1. M'-YTaO4 (space group P2/c): LAK (remark: doubtful: it includes the strain energy of another functional's geometry) ΔH_f -3.67 eV/atom [experiment: formation enthalpy = -2067 kJ/mol (M' monoclinic, powder, 298 K, oxide melt solution calorimetry with literature oxide enthalpies)]
2. monoclinic BeZnTe2 (beryllium zinc telluride) (space group Pm), ordered Pm structure with 50% unlike-atom pairs: DFT (PBEsol) energy relative to the Pna21 ordering 10.98 meV/atom
3. monoclinic NaAgH2S2 (space group Pm): DFT (r2SCAN) orientationally averaged effective hole mass (harmonic average) 0.979 m0
4. orthorhombic intermetallic Pt2Ag (space group Cmcm): RPA@r2SCAN ΔH_f 0.05 eV/atom
5. tetragonal Ru2NiPdSi2 (ruthenium nickel palladium silicide) (space group P4/mmm): DFT (r2SCAN) B_0 218 GPa
6. orthorhombic Ba3CdO4 (barium cadmium oxide) (space group Cmmm): DFT-LDA effective mass of electrons 0.32 m0
7. In2Al5As6Sb (space group R3m), +1.5% uniaxial strain along [1-100]: DFT (r2SCAN) unit-cell edge length a 4.180 Å, cell parameter along the c axis 71.26 Å, calculated density 4.367 g/cm^3, mean nearest-neighbor separation 2.505 Å, minimum first-shell coordination distance d_min of Sb 2.646 Å, first-shell Sb bond distance (max.) 2.708 Å
8. rhombohedral CaTlInPbCl6 (space group R3): DFT (PBEsol) volume 30.8 A^3/atom